Computed values

Cd2Mg2S3Te (Pmmm) was studied in DFT-PBEsol, where its heat of formation equals -0.8 eV atom⁻¹.
Within DFT-PBE, cubic niobium-germanium (Pm-3m) is found to have a heat of formation of -0.2 eV atom⁻¹.
Within rSCAN, tetragonal V2O2Se (I4_1md) (at 4.5 GPa) is found to have an electronic density of states near the Fermi level (within about 0.2 eV) of 0.610 states/eV per atom, an electron spin polarization in an energy window around EF of 67.41 % and a largest atomic spin magnetic moment of 1.552 Bohr magnetons.
Within DFT-PBE, cubic AlRuBi2O6 (Fm-3m) (at 2 GPa) (remark: doubtful) is found to have a largest atomic spin magnetic moment of 0.396 Bohr magnetons.
Within DFT-PBEsol, monoclinic LuCsC2O6 (C2/c) (at 10 GPa) is found to have a volumetric mass density of 5.899 g/cm3, a mean nearest-neighbour distance of 1.522 Å, a minimum first-shell coordination distance d_min of O of 1.267 Å, a largest O–ligand distance in the first coordination shell of 1.307 Å and a relative change in volume ΔV/V0 of -20.11 %.
cubic Pd2IrFe (Fm-3m) was studied in DFT-PBEsol, where its average volume per atom equals 14 Å^3/atom.
Within DFT-PBEsol, rhombohedral FeBi2ScO6 (R3) (-2.4% biaxial strain parallel to (0001)) is found to have a largest atomic spin magnetic moment of 3.934 Bohr magnetons, a strain-induced change in total energy of 14.49 meV per atom and an average in-plane stress (tensile positive) of -7.354 GPa.
Within PET-OMat-S (machine-learned potential), siderite (ferrous carbonate) (R-3c) (-1.5% uniaxial strain parallel to [1-100]) is found to have an average volume per atom of 10 Å^3/atom. Measurements on unstrained FeCO3 (R-3c) find a volume of 9.76 Å³/atom (diffraction).
Mn2TeSe (P-6m2) (at 3 GPa) was studied in DFT-PBEsol, where its computed band gap equals 0.0 eV. Measurements on Mn2TeSe (alloy, P63mc) find a band gap of 2.7 eV (film, UV-visible optical transmission).
Within HSE06@PBE, rhombohedral AlGa2LuS6 (R3) (+1.5% biaxial strain parallel to (0001)) is found to have a computed band gap of 2.0 eV.
Within DFT-PBEsol, rhombohedral SnBi2PbO6 (R32) (at 7.5 GPa) is found to have a relative change in volume ΔV/V0 of -8.128 %.
Within DFT-PBEsol, tetragonal Al2BiLaO6 (P4/nbm) is found to have an average volume per atom of 11 Å^3/atom.
Within vdW-DF, hexagonal beryllium (P6_3/mmc) is found to have an electronic density of states near the Fermi level (within about 0.2 eV) of 0.053 states/eV per atom.
Mg3CdZn2O6 (Cm) (-3% uniaxial strain along [010]) was studied in DFT-PBEsol, where its unit cell dimension a equals 17.52 Å, its b-axis length equals 3.208 Å, its cell parameter along the c axis equals 5.297 Å, its volumetric mass density equals 4.598 g/cm3, its mean nearest-neighbour distance equals 1.979 Å and its minimum first-shell coordination distance d_min of Zn equals 1.958 Å.
Within DFT-PBE, hexagonal Ge3Hf3N8 (P-6) is found to have a hole effective mass mh* harmonically averaged over directions of 1.345 mₑ, a polycrystalline shear modulus in the Voigt-Reuss-Hill approximation of 38.45 GPa, a Young's modulus (Voigt–Reuss–Hill average) of 105.6 GPa, a C11 of 186.8 GPa and a C12 of 131.8 GPa.
Ba3SrTa2O9 (P-3m1) (+1% biaxial strain in the (11-20) plane) was studied in AM05, where its average volume per atom equals 16 Å^3/atom. In the lab, unstrained Ba3SrTa2O9 (P63/mmc) shows a volume of 16.34 Å³/atom (diffraction).
Within HSE06@PBE, monoclinic PbBaN2C2S2Cl2 (Pm) is found to have a computed band gap of 3.8 eV.
Within B3LYP, orthorhombic TaScBa2O6 (Pmm2) (-3% biaxial strain parallel to (010)) is found to have a computed smallest direct gap of 2.857 eV. In experiments on unstrained TaScBa2O6 (Fm-3m), the band gap is 4.66 eV (powder, diffuse reflectance).
Mn2SbBi (P-6m2) was studied in DFT-PBE, where its heat of formation equals 0.1 eV atom⁻¹.
CsBi2 (Fd-3m) was studied in DFT (LDA), where its heat of formation equals -0.4 eV atom⁻¹.
Within DFT-r2SCAN, hexagonal Nb2TaC3 (P-6m2) (remark: doubtful: it includes the strain energy of another functional's geometry) is found to have a heat of formation of -0.6 eV atom⁻¹.
Within PET-OMAD-S (machine-learned potential), trigonal PbCdAu3 (P3m1) is found to have a C11 of 99.25 GPa, a C12 of 98.05 GPa, a C13 of 68.09 GPa, a C33 of 105.6 GPa and a C44 of 17.59 GPa.
hexagonal Cd5Ag5Sr2 (P-6m2) was studied in SevenNet-l3i5 (machine-learned potential) (remark: without LO-TO splitting), where its maximum zone-center phonon frequency (no LO-TO splitting) equals 179 1/cm.
Within PET-OMat-S (machine-learned potential), monoclinic Pt5RuGeSi5 (Pm) is found to have a heat of formation of -0.5 eV atom⁻¹.